First-principles data

According to DFT (r2SCAN), Au2HfAl (Fm-3m) has a calculated band gap of 0.00 eV.

At the r2SCAN+U level, Li3Cr5O8 (Pm) shows a largest atomic moment of 2.97 μB, a magnetisation of 0.23 T and a lead of parallel spins over the best other order of -59 meV per magnetic atom.

At the r2SCAN+rVV10 fit to orders level, CdCoTe₂ (Pmc2₁) (transition: Néel) shows a Curie-Weiss temperature by the fit to orders of -639 K, a magnon bandwidth by the fit to orders of 84 meV and a magnon speed by the fit to orders of 38.2 km/s.

At the DFT (r2SCAN) level, EuPtIn₄ (Cmcm) shows an energy of formation of -0.64 eV per atom.

According to DFT (PBE), CsAu (Fm-3m) has an energy of formation of -0.31 eV per atom.

According to DFT (r2SCAN), ZrB₄ (P4/mbm) has a density of 4.77 g/cm³, an energy above competing phases of 224 meV/atom, a cohesive energy of 6.50 eV/atom and a states at Fermi level of 0.20 per eV per atom.

As measured, Al2SiO5 (Pnma) has a band gap of 9.1 eV (single crystal, XPS valence edge plus core-level electron energy loss onset). At the hybrid DFT (HSE06) level, Al2SiO5 (C2/c) shows a calculated band gap of 7.93 eV.

According to DFT (r2SCAN), PbCd2O4 (Pbam) has a bulk modulus of 137 GPa.

At the DFT (r2SCAN) level, SrMnZnGe₂ (I4̄m2) shows a volume of 20.2 Å³ per atom.

At the DFT (r2SCAN) level, EuCuTeF (P4/nmm) shows a density of 7.44 g/cm³ and a cohesive energy of 4.36 eV/atom.

According to r2SCAN+rVV10, ZnSi₂O₂N₂ (R3̄m) has a bulk modulus of 115 GPa.

At the DFT (r2SCAN) level, Cs₆BiTeF (F4̄3m) shows an energy of formation of -1.22 eV per atom.

At the DFT (r2SCAN) level, RbLi2ScF6 (R3m) shows a net moment of 0.00 μB per atom.

At the r2SCAN0 level, Tl₂HfF₆ (P3̄m1) shows a volume of 17.4 Å³ per atom.

According to DFT (r2SCAN), LiV₃S₄ (P3̄m1) has a density of 3.80 g/cm³, an energy above competing phases of 8 meV/atom, a cohesive energy of 4.77 eV/atom and a states at Fermi level of 0.39 per eV per atom.

According to DFT (PBE), NaCl-type ZrAs has a net moment of 0.00 μB per atom.

According to r2SCAN+rVV10, Ba2BiH (P4/nmm) (gap: HSE06, wavelength: 589, thickness: 500) has a calculated Kane energy of the transition across the least direct gap of 1.47 eV.

At the DFT (r2SCAN) level, GdAu₃ (Pm3̄m) shows a shear modulus of 15 GPa and a Young's modulus of 43 GPa.

Measurements on MnTe (P63/mmc) find an ordered moment of 4.8 μB (hexagonal NiAs type, for Mn, neutron diffraction). At the DFT (r2SCAN) level, hexagonal MnTe shows a largest atomic moment of 4.38 μB, a magnetisation of 0.00 T and a lead of parallel spins over the best other order of -151.1 meV per magnetic atom.

According to DFT (r2SCAN), Fe₂PtGa (P4/mmm) has an energy of formation of -0.32 eV per atom.

When LiScSiO4 (olivine, Pnma) is measured, the bulk modulus is 118 GPa (single crystal, 300 K, isothermal, K' fixed at 4, high-pressure X-ray diffraction). According to DFT (r2SCAN), LiScSiO₄ (Cmcm) has a bulk modulus of 142 GPa.

At the r2SCAN+U level, RbVMo₂O₈ (P3̄m1) shows a volume of 17.5 Å³ per atom.

At the r2SCAN+rVV10, harmonic level, BiBO3 (R3m) shows a lowest optical phonon at Γ (negative if imaginary) by r2SCAN of 121 cm⁻¹, a highest phonon at Γ without the LO shift by r2SCAN of 1221 cm⁻¹, a lowest phonon among the waves that double the cell (negative if imaginary) by r2SCAN of -97 cm⁻¹, a most imaginary phonon (negative, or 0 if there is none) by r2SCAN of -97 cm⁻¹ and a top of the phonon spectrum by r2SCAN of 1366 cm⁻¹.

At the r2SCAN+rVV10 level, BaCuP (P213) shows a bulk modulus of 60 GPa.